Computed values

[HSE06@PBE] CdZnSe2 (space group R3m), (11-20) surface, 4.1 Å film: VBM depth below vacuum = 6.44 eV
[PBE] Lu1 P2 Sc1(110) surface (space group P4/mmm), d_slab = 10.9 Å: VBM depth below vacuum = 4.23 eV
[HSE06@PBE] orthorhombic tridymite (SiO2) (space group C2221), (110) surface, d_slab = 4.4 Å: VBM depth below vacuum = 9.74 eV [lab value: SiO2 (amorphous): ionisation energy = 9.4 eV]
[PBEsol] ordered Mg0.5Zn0.5O(11-20) surface (space group R-3m), d_slab = 7.6 Å: VBM depth below vacuum = 4.62 eV
[HSE06@PBE] zinc-blende GaP(110) surface (space group F-43m), d_slab = 3.8 Å: VBM depth below vacuum = 6.04 eV [lab value: ionisation energy = 5.95 eV ((110) face)]
[PBE] ordered AlSe0.5S0.5, neutral V_S defect in a sheet, supercell size: 36 atoms: VBM depth below vacuum = 5.56 eV
[HSE06@PBE] Al3 As2 P1(010) surface (space group Cc), d_slab = 6.0 Å: VBM depth below vacuum = 5.76 eV
[SCAN] O2 Pb1 Sn1 (space group P4/nmm), 2D slab, 4L: VBM depth below vacuum = 4.96 eV
[PBE+D4] Al1 B1 N2, 2D slab: VBM depth below vacuum = 5.29 eV
[r²SCAN] Hf2ZrSe6, sheet: VBM depth below vacuum = 5.79 eV
[HSE06@PBE] A-type Y2O3(0001) surface (space group P-3m1), d_slab = 11.8 Å: VBM depth below vacuum = 7.56 eV
[r²SCAN] GaAlAsSb (space group R3m), (11-20) surface, 10.6 Å film: VBM depth below vacuum = 5.07 eV
[BLYP] O2 Zr1, (100)-oriented slab, roughly 9 Å in thickness, outermost Zr sites occupied by Hf: VBM depth below vacuum = 5.00 eV
[HSE06@PBE] monoclinic AlNbO4(100) surface, d_slab = 17.4 Å: VBM depth below vacuum = 8.93 eV
[PBE] Pb2SSe (space group R-3m), (11-20) surface, 4.2 Å film: VBM depth below vacuum = 4.61 eV
[r²SCAN] rock-salt RbF(001) surface, d_slab = 17.2 Å: VBM depth below vacuum = 6.05 eV
[PBE] C1 Ge1 Pb1 Si1(11-20) surface (space group R3m), d_slab = 3.8 Å: VBM depth below vacuum = 4.78 eV
[PBE] wurtzite AlAs(11-20) surface, d_slab = 12.0 Å: VBM depth below vacuum = 5.32 eV [lab value: AlAs (F-43m): ionisation energy = 6 eV]
[HSE06@PBE] wurtzite AlSb (space group P63mc), (11-20) surface, 10.9 Å film: VBM depth below vacuum = 5.29 eV [lab value: AlSb (phase not stated): ionisation energy = 5.22 eV (photothreshold)]
[HSE06] argutite (GeO2), (100) surface, d_slab = 11.2 Å: VBM depth below vacuum = 9.74 eV
[PBE+D3(BJ)] HfSSe (space group C2/m), sheet, 5 layers: VBM depth below vacuum = 5.65 eV
[PBE+D3(BJ)] ordered Mg0.25Zn0.75O(010) surface (space group Cm), d_slab = 4.9 Å: VBM depth below vacuum = 5.86 eV
[PBEsol] Bi3 Sb1 Se1 Te5(010) surface (space group Cm), d_slab = 8.6 Å: VBM depth below vacuum = 4.82 eV
[HSE06@PBE] S2 Sn1, neutral S_Sn defect in a sheet, supercell size: 36 atoms: VBM depth below vacuum = 7.04 eV
[optB86b-vdW] Bi1 Sb1 Se2 Te1 (space group C2/m), 2D slab, 1L: VBM depth below vacuum = 5.75 eV
[PBE+D3(BJ)] I2 O6 S1 (space group C2/c), 2D slab, 1L: VBM depth below vacuum = 7.39 eV
[SCAN] Mg1 O1(001) surface (space group Fm-3m), d_slab = 8.5 Å: VBM depth below vacuum = 5.47 eV [lab value: Mg1 O1 (Fm-3m): ionisation energy = 6.7 eV (MIES)]
[HSE06@PBE] Ge4SSeTe2 (space group Pm), sheet, 2 layers (remark: doubtful): VBM depth below vacuum = 4.77 eV
[PBE] Al4 Ge1 O8(001) surface (space group C2/m), d_slab = 22.8 Å: VBM depth below vacuum = 6.58 eV
[PBE+D4] orthorhombic InS(001) surface (space group Pnnm), d_slab = 7.9 Å: VBM depth below vacuum = 5.53 eV
[PBE] Cd1 O6 Y2 Zr1(001) surface (space group P21/c), d_slab = 8.6 Å: VBM depth below vacuum = 5.39 eV
[PBE+D3] Br2 Cs3 H1(11-20) surface (space group P-6m2), d_slab = 7.3 Å: VBM depth below vacuum = 3.09 eV